SmAsTe (#62) by DFT-PBEsol -> length of lattice vector a 7.528 Å, b lattice parameter 4.038 Å, unit-cell edge length c 10.11 Å, ρ 7.624 g/cm3, nearest-neighbor distance averaged over all atoms 2.920 Å, minimum atomic pair distance r_min 2.596 Å [experimental value: a = 7.618, b = 4.082, c = 9.991 Å (293 K, diffraction, on the paper's own axes)]
Mg11AuZn2Ga2 (P1), close pair by DFT-PBEsol -> length of lattice vector a 8.184 Å, b lattice parameter 9.665 Å, unit-cell edge length c 9.590 Å, shortest Au–Au distance 3.171 Å
Ni3Sn (P63/mmc), Zn substituting for Sn, 1 in 6 by DFT-r2SCAN -> length of lattice vector a 5.214 Å, unit-cell edge length c 4.175 Å, average distance from the dopant site to its 12 nearest neighbors 2.569 Å, change in cell volume per atom -1.970 %
HgSbTeI (#8) by DFT-r2SCAN -> length of lattice vector a 12.24 Å, b lattice parameter 4.285 Å, unit-cell edge length c 5.611 Å